Computed values

RuCoNi2(11-20) in P-6m2, #187, film thickness 6.4 Å by HSE06 hybrid DFT (remark: doubtful: the run may have ended in a false, metastable or unconverged electronic or spin state) => density of states within about 0.2 eV of the Fermi energy 0.260 states/eV per atom, degree of spin polarisation around EF 0.95 %, maximum spin magnetic moment on a single atom 2.134 μB
VMoPtNi in Pmmm, #47 by mBEEF => density of states within about 0.4 eV of the Fermi energy 0.818 states/eV per atom
WPt4(110) in I4/m, #87, film thickness 4.4 Å by MGGAC => density of states within about 0.2 eV of the Fermi energy 0.938 states/eV per atom
FeAl6Si2 in P-62m, #189, substitutional Ga on the Si site (Ga(Si)), substituted fraction x = 1/6 by OFR2 => density of states within about 0.4 eV of the Fermi energy 0.383 states/eV per atom
CsNiC2N2Br in I4/mmm, #139 by DFT-LDA => maximum spin magnetic moment on a single atom 1.438 μB
IrB in P-6m2, #187, substitutional C on the B site (C(B)), substituted fraction x = 1/18 by GGA-PBEsol => density of states within about 0.4 eV of the Fermi energy 0.341 states/eV per atom
HgZnSe2 in I-42d, #122 by GGA-PBEsol => lowest optical phonon frequency at Γ (imaginary shown as negative) 30.07 cm⁻¹
In4GaAs3Sb2(11-20) in R3m, #160, film thickness 8.7 Å by r2SCAN meta-GGA => ionization potential 4.97 eV
TiTa5W6 in Immm, (001) surface, 20.3 Å film by r2SCAN+SOC => work function Φ 4.91 eV
HfNb4C3 in P63/mmc, #194, substitutional N on the C site (N(C)) (site 2 of 2), doped with 16.7% nitrogen by BEEF-vdW => density of states within about 0.4 eV of the Fermi energy 0.618 states/eV per atom
SrAg3Ga9 in P-1, #2, neutral Ga vacancy defect (Vac(Ga)) (site 4 of 5), supercell size: 26 atoms, reference: pure elements by HSE06 hybrid DFT (remark: doubtful: it includes the strain energy of another functional's geometry) => ΔEf -0.25 eV
Hf3ZrO8 in C2/m, #12, neutral Hf vacancy defect (Vac(Hf)) (site 2 of 2), supercell size: 36 atoms, reference: pure elements by r2SCAN+rVV10 (remark: doubtful: it includes the strain energy of another functional's geometry) => ΔEf 18.70 eV
ZrSnS2Se2 in P3m1, Cl substituting for S (next to 3 Zr), 12.5% Cl by DFT-LDA => calculated width of the largest electronic gap close to EF 0.477 eV, calculated electronic gap between occupied and empty levels 0.000 eV
changchengite (IrBiS) by WC (remark: doubtful: it includes the strain energy of another functional's geometry) => heat of formation -0.31 eV/atom
CsKLi2TiSe4 in P2, #3 by GGA-PBEsol => absorption edge at α = 10 μm⁻¹ 2.497 eV, reflectivity at 589 nm 22.21 %, refractive index at 589 nm 2.781, imaginary part of the refractive index at 589 nm 0.057, refractive index at 193 nm 1.941, imaginary part of the refractive index at 193 nm 1.425
Al3GaC3 in Pm, #6 by r2SCAN0 => median ħω of optical transitions 7.668 eV
LaPtSb in P63/mmc, #194 by vdW-DF-C09 => calculated electronic gap between occupied and empty levels 0.000 eV
Fe3Al(0001) in P63/mmc, #194, film thickness 10.3 Å by BLYP => density of states within about 0.2 eV of the Fermi energy 0.861 states/eV per atom, degree of spin polarisation around EF -45.77 %, maximum spin magnetic moment on a single atom 2.394 μB
RuCu3Zn4 in P4/mmm, Al substituting for Zn, 1 in 16 by r2SCAN meta-GGA => a-axis length 3.971 Å, c-axis lattice parameter 6.457 Å, mean dopant-site bond length (CN = 12) 2.642 Å, per-atom volume change ΔV/V0 0.251 %
Ac3O4I in P4/mmm, #123, substitutional Te on the I site (Te(I)), substituted fraction x = 1/4 by HSE06 hybrid DFT => calculated width of the largest electronic gap close to EF 3.324 eV, calculated electronic gap between occupied and empty levels 0.000 eV, net magnetic moment of the simulation cell (spin only) 1 μB, maximum spin magnetic moment on a single atom 0.702 μB
Ta2Co in I4/mcm, #140 by HSE06 hybrid DFT (remark: doubtful: it includes the strain energy of another functional's geometry) => heat of formation -0.05 eV/atom
La2Ir3AgSb4 in C222, #21 by r2SCAN-L => density of states within about 0.4 eV of the Fermi energy 0.475 states/eV per atom
Mg3Zn4O7 in Imm2, #44, substitutional In on the Mg site (In(Mg)) (site 2 of 2), substituted fraction x = 1/6 by r2SCAN meta-GGA => substitutional energy 3.56 eV
VMo3Ga2C2 in P3m1, #156, neutral Ga-on-vanadium antisite defect (Ga(V)), supercell size: 32 atoms, reference: pure elements by HSE06 hybrid DFT (remark: doubtful: it includes the strain energy of another functional's geometry) => ΔEf 2.92 eV
WMo2Se2Te4 in P-6m2, #187, substitutional As on the Te site (As(Te)) (site 2 of 2), substituted fraction x = 1/16 by GGA-PBEsol (remark: doubtful: it includes the strain energy of another functional's geometry) => substitutional energy 0.58 eV
IrGe in P213, #198 by SevenNet-0 (machine-learned potential) => volume 14.9 Å³/atom; vs expt.: IrGe (Pnma): volume 15.37 Å³/atom (diffraction)
Si2C3 in Cm, Ge substituting for C (site 6 of 6), 1 in 30 by TM => calculated width of the largest electronic gap close to EF 0.612 eV, calculated electronic gap between occupied and empty levels 0.612 eV
Ho2PdZn(110) in P4/mmm, #123, film thickness 5.0 Å by GGA-PBEsol => work function Φ 3.06 eV
La2AuAl7 in C222 by AM05 => density of states within about 0.4 eV of the Fermi energy 0.356 states/eV per atom
Mo6PtAg in Pm-3, #200 by HSE12s => density of states within about 0.4 eV of the Fermi energy 0.771 states/eV per atom
La6GeTe3S2(010) in C2/m, #12, film thickness 19.3 Å by r2SCAN meta-GGA => density of states within about 0.2 eV of the Fermi energy 0.489 states/eV per atom
YSc2S3 in P-3m1, #164 by SevenNet-0 (machine-learned potential) => lowest optical phonon frequency at Γ (imaginary shown as negative) 99.94 cm⁻¹